SnPd2Lu (Fm-3m); LAK; cell volume per atom: 20 Å³/atom [lab value: volume = 18.34 Å³/atom (diffraction)]
shandite-type Pb2Ni3Se2 (R-3m); PET-OMAD-S (machine-learned potential); cell volume per atom: 18 Å³/atom [lab value: volume = 18.59 Å³/atom (diffraction)]